TiMoAl2Si2 (#38) by r2SCAN → average energy of a set of vacancies 0.78 eV
Zr4Mn3Fe3Si2 (#187) by r2SCAN, by a search for non-collinear orders → net magnetic moment (non-collinear calculation) 5.50 μB per formula unit
Be2AlSbTe2 (#44) by r2SCAN+rVV10 → theoretical density 4.74 g/cm³, energy relative to competing phases 52 meV atom⁻¹, atomisation energy per atom 3.55 eV per atom
Cs3Li2CuTe3 (#67) by r2SCAN+rVV10 → magnetic moment per atom 0.00 μ_B/atom
ZrMo2O8 (P-31c) by HSE06 → calculated minimum direct energy gap 4.58 eV, calculated band-gap energy (incl. SOC) 4.46 eV
Zn3Re4Si5O6N10 (#8), NM calculation by r2SCAN → shear modulus 127 GPa, Young's modulus E 322 GPa
hexagonal Co2Ge (P63/mmc), (0001) surface by r2SCAN → work function 4.35 eV
Li2HfO3 (#15) by r2SCAN → theoretical density 6.69 g/cm³, energy relative to competing phases -23 meV atom⁻¹, atomisation energy per atom 6.01 eV per atom; vs measured: Li2HfO3 (Cc): density = 6.54 g/cm³ (directly measured, not X-ray density)
full-Heusler Fe2TiGe by TASK → calculated TASK band gap indirectness (E_dir − E_g) 0.04 eV
BaSrSn2Se4 (#3), (10-1)-oriented surface by r2SCAN+rVV10 → surface formation energy 0.29 J/m2
beta-GaS by r2SCAN+rVV10 → atomic volume 21.6 A^3/atom; vs measured: volume = 21.57 Å³/atom (diffraction)
Ca4Bi4WO13 (#83) by r2SCAN+rVV10 → theoretical density 5.67 g/cm³, energy relative to competing phases 143 meV atom⁻¹, atomisation energy per atom 5.12 eV per atom
NdPt (Pnma), interstitial H by r2SCAN (remark: 4f moments left out) → H–host binding energy for a single guest atom 0.12 eV, change in cell volume induced by one extra hydrogen atom 4.2 Å³, change in total magnetic moment of the cell on adding one H atom 0.00 μ_B
NiPt3Zn4 (#139), (101)-oriented surface by RPBE (remark: on the NiPtZn2 side of (101), nearest to Ni) → RPBE energy barrier for dissociative chemisorption of H2(g) 0.14 eV
Sc2Ta3Ge4 (#62) by r2SCAN → atomic volume 17.4 A^3/atom
epsilon-Cu3Sn (#59) by r2SCAN → atomic volume 14.0 A^3/atom; vs measured: volume = 14.05 Å³/atom (diffraction)
AlAs (#136) by HSE06 → calculated minimum direct energy gap 2.26 eV, calculated band-gap energy (incl. SOC) 1.99 eV; vs measured: AlAs (zinc blende, F-43m): band gap = 2.2 eV (300 K); AlAs (zincblende, F-43m): smallest direct gap = 3.0 eV
Mg2SeS (R-3m) by r2SCAN → atomic volume 18.9 A^3/atom
Ga3AlO6 (#8) by HSE06 → atomic volume 10.2 A^3/atom
ErScS3 (#62), (001)-oriented surface by r2SCAN → surface formation energy 0.88 J/m2
LiBa2Ag16 (R3m), (01-11) surface by r2SCAN → surface formation energy 0.80 J/m2
BiScO3 (#15) by G0W0@r2SCAN → calculated G₀W₀ gap 4.18 eV
Na2GeSe3 (#14) by r2SCAN+rVV10, without spin-orbit coupling, over all directions → electron effective mass m* 0.45 m_e
ZrAuIn (#216) by r2SCAN → theoretical density 9.90 g/cm³, energy relative to competing phases -73 meV atom⁻¹, atomisation energy per atom 4.44 eV per atom
Th2Ni11Zn6 (#166), (11-20)-oriented surface, NM calculation by r2SCAN → surface formation energy 1.64 J/m2
Re3Co (#59) by r2SCAN (remark: the magnetic order is undecided) → magnetic moment per atom 0.13 μ_B/atom
Y16Zr21N40 (#166) by PBEsol → shear modulus 127 GPa, Young's modulus E 317 GPa
Pt6Si2P (#139) by r2SCAN → E_form -0.61 eV per atom
LaPt2Si (#141), (116)-oriented surface by r2SCAN → surface formation energy 1.10 J/m2
K3Mg2Cl7 (I4/mmm) by HSE06 → calculated band gap 6.22 eV
Ta3Re2Au2 (#139), (001)-oriented surface by r2SCAN (remark: on (001), next to Au) → r²SCAN barrier height E_b for dissociative chemisorption of gaseous H2O 0.93 eV, r2SCAN H2O* dissociation barrier 1.23 eV, H2O dissociation TS energy (r2SCAN) 0.93 eV, r2SCAN energy of H2O fragments coadsorbed on neighboring sites 0.53 eV
MoOsIr2 (Cmcm) by r2SCAN → magnetic moment per atom 0.00 μ_B/atom